Simulation summary

Sc-doped wurtzite AlN with Sc on 8.33% of cation sites (fully relaxed, single Al₄₄Sc₄N₄₈ SQS) was studied in DFT-LDA, where its lattice constant a equals 3.125 Å and its c lattice parameter equals 4.952 Å. Within r2SCAN meta-GGA, Pd5InP in P4/mmm is found to have an a of 3.948 Å and a unit-cell parameter c of 6.963 Å. In experiments on it, a = 3.93, c = 6.927 Å (powder, Rietveld refinement).